Calculated properties

VNi in Pm3̄m | LDA (remark: doubtful: it includes the strain energy of another functional's geometry) | formation enthalpy: 0.07 eV/atom
Fe4PtPdNi2 in Cmmm | r2SCAN+rVV10 | Poisson's ratio (Voigt–Reuss–Hill average): 0.326 | polycrystalline longitudinal elastic wave velocity vl: 5.344 km/s | S-wave velocity of the polycrystalline material: 2.713 km/s | Debye temperature derived from elastic moduli: 390.9 K
H₂TeAsF₅ in P2₁ | mBEEF (remark: doubtful: it includes the strain energy of another functional's geometry) | formation enthalpy: -1.52 eV/atom
CuBiO2 in Pma2 | PBE0 | theoretical energy gap: 2.73 eV
alpha-BaCu₂Se₂ | CHGNet 0.3.0 (machine-learned potential) | V/N: 22.3 Å³ per atom; vs lab value: volume = 21.78 Å³/atom (diffraction)
Lu₄AsTe₃ in Cmmm | r2SCAN+D3(BJ) | electronic DOS in a window of about ±0.2 eV centered on the Fermi energy: 0.380 states/eV per atom
Ba₂SrZr₂SnO₉ in P3̄m1 | HSE06 | calculated density: 6.256 g cm⁻³ | average distance from each atom to its closest neighbor: 2.239 Å | cell length a: 5.867 Å | c-axis lattice parameter: 7.188 Å | Sn-site bond length averaged over the 6 nearest neighbours: 2.060 Å
Ni₅Al₆ in Immm | r2SCAN+rVV10 | formation enthalpy: -0.63 eV/atom
C₁₆H₁₀O₄S₁₀ in P1̄, at 1 GPa | r2SCAN+D3(BJ) | longest center-to-vertex distance in the C coordination polyhedron: 1.493 Å | volumetric strain: -6.545 %
Zr3Co2Cu3 in P-62m, -2.25% uniaxial strain along [0001], other dimensions held | LDA | electronic DOS in a window of about ±0.2 eV centered on the Fermi energy: 0.863 states/eV per atom
VNi6Ge6 in P6/mmm | r²SCAN (remark: without LO-TO splitting) | highest-frequency Γ mode without LO–TO splitting: 362 cm^-1
TiWCo₉Cu in R3m, +1.5% uniaxial strain along [1-100], other dimensions held | PBEsol | average distance from each atom to its closest neighbor: 2.467 Å | minimum first-shell coordination distance d_min of W: 2.456 Å | longest center-to-vertex distance in the W coordination polyhedron: 2.558 Å
Pd₄Ag₂ZnCd in P4/mmm | PET-MAD-S 1.6 (machine-learned potential) | compression modulus: 125 GPa
potassium oxopentachloromolybdate(V) (K₂MoOCl₅) in I4mm | r²SCAN | formation enthalpy: -1.80 eV/atom
Sr2UNiO6 in Fm-3m | PBEsol | magnetic moment: 0.20 μB/atom
Si5Ge6C in P3m1, -1.5% uniaxial strain along [0001] | PBEsol | energy relative to the unstrained structure: 2.525 meV/atom | applied uniaxial stress (σ > 0 for tension): -2.657 GPa